DFT results

| compound | space group | system | theory | remark | result | expt. |
|---|---|---|---|---|---|---|
| InAg | #187 | +4.5% (0001) biaxial strain | DFT-PBE | - | density of states within about 0.2 eV of the Fermi level 0.320 states/eV per atom; mean Fermi velocity 11.24 10⁵ m/s; mean in-plane stress, positive in tension 2.280 GPa | - |
| fcc Co | - | - | DFT-PBE | - | density of states within about 0.2 eV of the Fermi level 1.164 states/eV per atom; mean Fermi velocity 3.767 10⁵ m/s; spin polarisation near the Fermi level -73.87 %; shear modulus (Hill average) 104.0 GPa; Young's modulus (Hill average) 267.2 GPa; elastic constant C11 290.3 GPa | Young's modulus 199.7 GPa (β (fcc), 298 K), C11 225 GPa (298 K); Co (hcp (A3), P63/mmc): shear modulus 79.92 GPa |
| ZrBaTe6 | #38 | (001) plane strained biaxially by +1.5%, remaining dimensions unchanged | PBE+D3(BJ) | doubtful | density of states within about 0.2 eV of the Fermi level 0.396 states/eV per atom | - |
| GaNaSSe | #156 | - | PBE+D3(BJ) | - | density of states within about 0.2 eV of the Fermi level 0.582 states/eV per atom | - |
| TaNbB2 | Amm2 | +0.75% shear strain between [001] and [100] | DFT-PBEsol | - | density of states within about 0.2 eV of the Fermi level 0.222 states/eV per atom; mean Fermi velocity 6.091 10⁵ m/s; energy relative to the unstrained cell 0.414 meV/atom; shear stress 1.579 GPa | - |
| ordered Ge0.125Si0.875 | #146 | shear strain of +3.38% between the [1-100] and [0001] directions | DFT-PBEsol | - | density of states within about 0.2 eV of the Fermi level 0.131 states/eV per atom; energy relative to the unstrained cell 3.996 meV/atom; shear stress 2.029 GPa | - |
| Ge2Ga2Te5 | #164 | - | DFT-r2SCAN | - | density of states within about 0.2 eV of the Fermi level 0.335 states/eV per atom | - |
| S | #55 | - | PBE+D3(BJ) | - | density of states within about 0.2 eV of the Fermi level 0.490 states/eV per atom; mean Fermi velocity 7.403 10⁵ m/s | - |
| Fe2RuScO6 | #146 | shear strain of +1.5% between the [0001] and [11-20] directions | DFT-PBEsol | doubtful | density of states within about 0.2 eV of the Fermi level 0.395 states/eV per atom; spin polarisation near the Fermi level -66.60 % | - |
| TaTiGe2Si2 | #22 | shear strain of +4.5% between the [010] and [001] directions | TPSS | - | density of states within about 0.2 eV of the Fermi level 0.276 states/eV per atom; energy relative to the unstrained cell 8.428 meV/atom; shear stress 3.997 GPa | - |
| η-Cu2In | P63/mmc | on the lattice of Ni2In | DFT-PBEsol | - | density of states within about 0.2 eV of the Fermi level 0.178 states/eV per atom | - |
| Sr2AgO4 | I4/mmm | - | LDA (VWN) | doubtful | density of states within about 0.2 eV of the Fermi level 0.177 states/eV per atom | - |
| WVS2Se2 | #187 | same cell size and shape as TaWS2Se2 | vdW-DF | - | density of states within about 0.2 eV of the Fermi level 0.324 states/eV per atom; spin polarisation near the Fermi level -53.59 %; largest spin moment on one atom 0.777 μB | - |
| MnFe2Pt | Pmm2 | +2% biaxial strain in the (100) plane | DFT-r2SCAN | - | density of states within about 0.2 eV of the Fermi level 0.568 states/eV per atom; spin polarisation near the Fermi level -50.24 %; largest spin moment on one atom 3.727 μB | - |
| Heusler FeCo2Ge | Fm-3m | - | DFT-PBE | doubtful | density of states within about 0.2 eV of the Fermi level 0.739 states/eV per atom; spin polarisation near the Fermi level -47.39 % | - |
| Ag3Li3PAs | #156 | - | RPBE | - | density of states within about 0.2 eV of the Fermi level 0.035 states/eV per atom | - |
| B2 AlRu | - | pressure: 6 GPa | SCAN | - | density of states within about 0.2 eV of the Fermi level 0.709 states/eV per atom; mean Fermi velocity 6.188 10⁵ m/s | - |
| Na3Sb | #25 | same cell size and shape as Ag3Sb | DFT (LDA) | doubtful | density of states within about 0.2 eV of the Fermi level 0.240 states/eV per atom | - |
| Ni3PtGe2Si2 | #6 | -0.5% (001) biaxial strain | DFT-PBEsol | - | density of states within about 0.2 eV of the Fermi level 0.343 states/eV per atom | - |
| rock-salt InSe | Fm-3m | - | optB88-vdW | - | density of states within about 0.2 eV of the Fermi level 0.525 states/eV per atom; mean Fermi velocity 7.980 10⁵ m/s; energy relative to the C2/m structure 19.76 meV/atom | - |
| NbYB4 | #47 | - | DFT-PBE | - | density of states within about 0.2 eV of the Fermi level 0.133 states/eV per atom | - |
| MnMgAs2 | #160 | same cell size and shape as MgIrAs2 | DFT-PBE | - | density of states within about 0.2 eV of the Fermi level 0.335 states/eV per atom; mean Fermi velocity 4.931 10⁵ m/s; spin polarisation near the Fermi level 90.16 %; largest spin moment on one atom 3.146 μB | - |
| Mg2Cd2S3Te | #47 | pressure: 4 GPa | AM05 | - | density of states within about 0.2 eV of the Fermi level 0.078 states/eV per atom | - |
| Co3Ti3GeSi2 | #189 | -0.8% (0001) biaxial strain | optB86b-vdW | - | density of states within about 0.2 eV of the Fermi level 0.746 states/eV per atom | - |
| t-Bi2Pt | - | - | WC | - | density of states within about 0.2 eV of the Fermi level 0.398 states/eV per atom | - |
| ordered Ta0.75Nb0.25C | #47 | uniaxially strained by +1.5% along [001] | DFT-PBEsol | doubtful: the k-mesh, or the interpolation on it, may be too coarse | density of states within about 0.2 eV of the Fermi level 0.318 states/eV per atom | - |
| ordered Si2.5Ge1.5C | #119 | +3% (001) biaxial strain | DFT-PBEsol | - | density of states within about 0.2 eV of the Fermi level 0.098 states/eV per atom | - |
| W3Ti | #10 | uniaxial strain ∥ [001]: +1.5%, transverse dimensions constant | DFT-PBEsol | - | density of states within about 0.2 eV of the Fermi level 0.877 states/eV per atom | - |
| Zn3Ge2 | #127 | pressure: 16 GPa | DFT-PBEsol | - | density of states within about 0.2 eV of the Fermi level 0.332 states/eV per atom | - |
| B2 GaNi | #221 | - | DFT-PBE | - | density of states within about 0.2 eV of the Fermi level 0.460 states/eV per atom; mean Fermi velocity 6.928 10⁵ m/s; shear modulus (Hill average) 38.49 GPa; Young's modulus (Hill average) 106.2 GPa; elastic constant C11 165.1 GPa; elastic constant C12 139.2 GPa | - |
| Ni3IrSi4 | #6 | - | optB86b-vdW | - | density of states within about 0.2 eV of the Fermi level 0.272 states/eV per atom | - |
| CuFCl | #216 | - | DFT-r2SCAN | - | density of states within about 0.2 eV of the Fermi level 1.361 states/eV per atom; mean Fermi velocity 0.843 10⁵ m/s; spin polarisation near the Fermi level -99.99 %; largest spin moment on one atom 0.585 μB | - |